Simulation summary

With HSE, we obtain for Lu2TeO6 [P42/mnm] a formation energy of -2.54 eV per atom.

With GGA-PBEsol, we obtain for TlPaO4 [P-4m2] a formation energy of -2.37 eV per atom.

Calculations on LaScGeH [I4/mmm] with r²SCAN yield a formation energy of -0.85 eV per atom.

With BEEF-vdW, we obtain for OsIr3PtBe3 [P4mm] a formation energy of -0.46 eV per atom.

With r²SCAN, we obtain for Y3Sc2Ga3O12 [Ia-3d] a formation energy of -3.26 eV per atom.

With r²SCAN, we obtain for NaBaTeF [P4/nmm] a formation energy of -2.52 eV per atom.

Calculations on half-Heusler MgNiBi [F-43m] with r2SCAN+rVV10 yield a formation energy of -0.21 eV per atom.

Calculations on ordered Hf0.5Ti0.5O2 [C2/c] with r²SCAN yield a formation energy of -3.56 eV per atom. When HfTiO4 (orthorhombic alpha-PbO2 type, disordered, Pbcn) is measured, the formation enthalpy is -2034 kJ/mol (powder, 298 K, oxide-melt solution calorimetry with tabulated oxide enthalpies).

With r²SCAN, we obtain for Ba2TaO4 [I4/mmm] a formation energy of -3.05 eV per atom.

With r²SCAN, we obtain for Na3LuF6 [Ia-3] a formation energy of -3.52 eV per atom.

Calculations on TaVC2 [P63/mmc] with r²SCAN yield a formation energy of -0.50 eV per atom.

Calculations on Au5Cd [P3112] (no spin) with r²SCAN yield a formation energy of -0.10 eV per atom.